Experiment gives Cu2ZnSnSe4 (I-4) at ambient pressure a band gap of 1.0 eV (direct). evGW0@r2SCAN predicts that kesterite Cu2ZnSnSe4 (space group I-4) (at 1.5 GPa) has a calculated direct band gap of 0.294 eV.
DFT (PBEsol) predicts that sodium lithium bromide (NaLi₃Br₄) (space group #221) (remark: doubtful) has a hole effective mass (harmonic mean over directions) of 0.867 m0.
MACE-MPA-0+D3(BJ) (machine-learned potential) predicts that Hf₂TiSiC₄ (space group #156) (remark: doubtful: it relaxed to a cell whose proportions differ from the given one's by over 8%) has a Hill shear modulus of 21.46 GPa, a Young's modulus (Voigt–Reuss–Hill average) of 61.51 GPa, a C11 of 214.3 GPa, a C12 of 190.9 GPa, a C13 of 115.0 GPa and a C33 of 164.9 GPa.
DFT (PBEsol) predicts that Ag₂ScGaSSe₃ (space group #1) has a hole effective mass (harmonic mean over directions) of 0.833 m0, a Hill shear modulus of 11.39 GPa, a Young's modulus (Voigt–Reuss–Hill average) of 32.01 GPa, a highest phonon frequency at q = 0 for the cell used in the calculation of 350.1 cm^-1, a mixing enthalpy with respect to C2 Ag₂Ga₂SSe₃ and C2 Ag₂Sc₂SSe₃ of 6.845 meV per atom and a νH of 0.405.
DFT (PBEsol) gives magnesium cadmium zinc telluride (Mg₂CdZnTe₄) (space group #38) an average electron effective mass of 0.13 m0.
hybrid DFT (HSE06) predicts that the Mg-Cd-Nd compound Mg₂CdNd (space group #225) has a Hill shear modulus of 24.11 GPa, a Young's modulus (Voigt–Reuss–Hill average) of 66.30 GPa, a C11 of 109.0 GPa, a C12 of 77.95 GPa, a C44 of 32.41 GPa and a highest phonon frequency at q = 0 for the cell used in the calculation of 211.7 cm^-1.
DFT (LDA) predicts that Pd2GaAl2 (space group C2/m) has a calculated band gap of 0.00 eV.
vdW-DF2 predicts that ZnAl2HfN4 (space group I-42m) (remark: without LO-TO splitting) has an ω_max(Γ) of 714 cm^-1.
DFT (PBEsol) predicts that the Ce-Au-Al compound CeAu₂Al (space group #225) (remark: doubtful) has a mean Fermi velocity ⟨vF⟩ of 2.456 10⁵ m/s and a spin polarisation near the Fermi level of 24.11 %.
DFT (r2SCAN) gives Rb3AlH6 (space group Fm-3m) an average electron effective mass of 0.38 m0.
hybrid DFT (HSE06) predicts that lithium iron fluoride (LiFeF₆) (space group #148) (sheared by +5.4% between the [0001] and [112̄0] axes) has a frequency of the lowest Γ-point optical mode (negative values denote imaginary frequencies) of 67.12 cm^-1.
MACE-MPA-0 (machine-learned potential) gives Hf4SbC2As (space group P-6m2) (remark: without LO-TO splitting) an ω_max(Γ) of 401 cm^-1.
hybrid DFT (HSE06) gives ZrSn₃S₆Se₂ (space group #166) a calculated band gap of 1.27 eV.
DFT (r2SCAN) gives Rb₂Na₂MgZn₃As₄ (space group #42) a mixing enthalpy with respect to P4mm RbNaMg₂As₂ and P4mm RbNaZn₂As₂ of -2.160 meV per atom.
PET-OMat-S (machine-learned potential) gives Ca2BiBr (space group R-3m) (+1% uniaxial strain along [0001]) a V/N of 34.0 Å³ per atom.
DFT (PBEsol) gives praseodymium cobalt copper boride (Pr₂Co₃CuB₄) (space group #21) an average nearest-neighbor distance around Cu (CN = 4) of 2.071 Å.
hybrid DFT (HSE06) predicts that magnesium cadmium zinc selenide (MgCd₃Zn₂Se₆) (space group #156) has an a-axis length of 4.212 Å, a cell parameter along the c axis of 20.78 Å, a density of 5.027 g cm⁻³, an average distance from each atom to its closest neighbor of 2.560 Å, a minimum first-shell coordination distance d_min of Se of 2.470 Å and a longest Se–neighbour distance in the first coordination sphere of 2.658 Å.
r2SCAN+D3(BJ) gives CaZrO3 (space group R-3c) a hole effective mass (harmonic mean over directions) of 0.775 m0.
DFT (r2SCAN) gives nickel zirconium oxide (NiZrO₃) (space group #148) a formation energy per atom of -2.58 eV/atom.
DFT (PBEsol) gives iron aluminum silicide (Fe₂AlSi) (space group #123) (-1.2% biaxial strain parallel to (100)) a frequency of the lowest Γ-point optical mode (negative values denote imaginary frequencies) of 223.4 cm^-1.
r2SCAN+SOC predicts that the Mg-Ag-Zn compound MgAg₂Zn (space group #123) has a formation energy per atom of -0.12 eV/atom.
MACE-MPA-0 (machine-learned potential) predicts that the Ta-Cu compound TaCu (space group #63) has a Hill shear modulus of 46.60 GPa, a Young's modulus (Voigt–Reuss–Hill average) of 126.9 GPa, a νH of 0.362, a polycrystalline longitudinal sound velocity of 4.004 km/s, a transverse elastic wave velocity in the polycrystal of 1.863 km/s and a θD from elastic constants of 252.6 K.
DFT (r2SCAN) gives barium zirconium lead oxide (Ba₃Zr₂PbO₉) (space group #164) (-0.75% biaxial strain parallel to (0001)) an a-axis length of 5.935 Å, a cell parameter along the c axis of 7.368 Å, a density of 6.986 g cm⁻³, an average distance from each atom to its closest neighbor of 2.265 Å, a minimum first-shell coordination distance d_min of O of 2.081 Å and a longest O–neighbour distance in the first coordination sphere of 2.149 Å.
Measurements on unstrained WB (Cmcm) find a band gap of 0 eV (a metal, no gap). r2SCAN-L predicts that β-tungsten monoboride (-1.2% [010] uniaxial strain) has a calculated band gap of 0.00 eV.
SG4 gives the Ir-In compound Ir₃In (space group #221) (remark: doubtful) a mean Fermi velocity ⟨vF⟩ of 3.274 10⁵ m/s.
MACE-MPA-0 (machine-learned potential) gives MgCdHgZnS₄ (space group #6) (remark: without LO-TO splitting) an ω_max(Γ) of 323 cm^-1.
DFT (LDA) gives Ga₃AlN₂As₂ (space group #160) (in the Ga₃AlN₂P₂ lattice) a DOS near EF (about ±0.2 eV) of 0.122 states/eV per atom.
DFT (PBEsol) predicts that the Rh-Ni compound Rh₂Ni₃ (space group #71) ((100) biaxial strain, ε∥ = -1.5%, ε⊥ = 0) has a frequency of the lowest Γ-point optical mode (negative values denote imaginary frequencies) of 107.9 cm^-1.
hybrid DFT (HSE06) gives Hg₃ZnSTe₃ (space group #160) a calculated band gap of 0.49 eV.
DFT (r2SCAN) predicts that the W-Mo-Ru compound W₂MoRu (space group #225) has a formation energy per atom of 0.18 eV/atom.
DFT (PBEsol) gives Hf4PdGa (space group I422) a DOS near EF (about ±0.2 eV) of 0.987 states/eV per atom, a Hill shear modulus of 27.45 GPa, a Young's modulus (Voigt–Reuss–Hill average) of 77.16 GPa, a C11 of 186.9 GPa, a C12 of 116.9 GPa and a C13 of 110.4 GPa.
DFT (r2SCAN) predicts that InB₄N₅ (space group #44) has an average electron effective mass of 0.51 m0.